delafossite CuLaO2 by DFT (r2SCAN) => volume per atom 18.1 A^3/atom [experiment: volume 18.10 Å³/atom (diffraction)]
monoclinic TiGeSi (space group C2/c, no. 15) by MACE-MPA-0 (machine-learned potential) => volume per atom 15.0 A^3/atom
rhombohedral LAO by DFT (PBEsol) => volume per atom 10.8 A^3/atom [experiment: volume 10.85 Å³/atom (diffraction)]
body-centered cubic gold by PET-MAD-S 1.6 (machine-learned potential) => volume per atom 17.8 A^3/atom [experiment: Au (Fm-3m): volume 16.88 Å³/atom (293 K, diffraction)]
Sn2Pt2S3Se5 (space group Pm) by rVV10 => volume per atom 23.6 A^3/atom
hexagonal niobium disilicide by DFT (PBEsol) => volume per atom 14.4 A^3/atom [experiment: volume 14.60 Å³/atom (diffraction)]
EuZn2P2 (space group P-3m1) by DFT (PBEsol) => volume per atom 18.8 A^3/atom
orthorhombic AlGa2Sb3 (space group Imm2, no. 44) by PET-MAD-S 1.6 (machine-learned potential) => volume per atom 29.1 A^3/atom
rhombohedral Ga2AlInO6 (space group R3, no. 146) by DFT (PBE) => volume per atom 10.5 A^3/atom
tetragonal ordered ZnTe0.5S0.5 (space group P-4m2, no. 115) by PET-OMat-S (machine-learned potential) => volume per atom 24.7 A^3/atom
cubic Al12Mo (space group Im-3, no. 204) by CHGNet 0.3.0 (machine-learned potential) => volume per atom 16.6 A^3/atom
D022 Pt3V by PET-OMat-S (machine-learned potential) => volume per atom 14.9 A^3/atom [experiment: volume 14.36 Å³/atom (diffraction)]
FeVO3 (space group R3c) by DFT (r2SCAN) => volume per atom 10.0 A^3/atom
trigonal Ga3InSeS3 (space group P3m1, no. 156) by MACE-MPA-0+D3(BJ) (machine-learned potential) => volume per atom 24.0 A^3/atom
orthorhombic titanium dioxide (TiO2) (space group Pnma, no. 62) by MACE-MPA-0 (machine-learned potential) => volume per atom 17.3 A^3/atom [experiment: TiO2 (P42/mnm): volume 10.39 Å³/atom (diffraction)]
trigonal Ni9PtFe2 (space group P-3m1, no. 164) by PET-OMat-S (machine-learned potential) => volume per atom 11.4 A^3/atom
rhombohedral Sn2Zn4SiGeO12 (space group R3, no. 146) by rigid-ion Morse (force field) => volume per atom 10.0 A^3/atom
Ba2TiSnO6 (space group P4/mmm) by MACE-MPA-0 (machine-learned potential) => volume per atom 13.8 A^3/atom
rhombohedral GeSb2Se4 (space group R3m, no. 160) by rev-vdW-DF2 => volume per atom 26.0 A^3/atom
cubic ordered Al0.75Ga0.25P (space group P-43m, no. 215) by PET-OMat-S (machine-learned potential) => volume per atom 20.9 A^3/atom
trigonal Zn2CaSb2 (space group P-3m1, no. 164) by PET-OMat-S (machine-learned potential) => volume per atom 26.2 A^3/atom [experiment: volume 25.50 Å³/atom (diffraction)]
tetragonal Zr2TiHfO8 (space group P-42m, no. 111) by DFT (PBE) => volume per atom 11.0 A^3/atom
orthorhombic SnInAuAg5 (space group I2_12_12_1, no. 24) by DFT-LDA => volume per atom 17.6 A^3/atom
orthorhombic ordered Ge0.25Si0.75 (space group Pmc2_1, no. 26) by DFT (PBEsol) => volume per atom 20.6 A^3/atom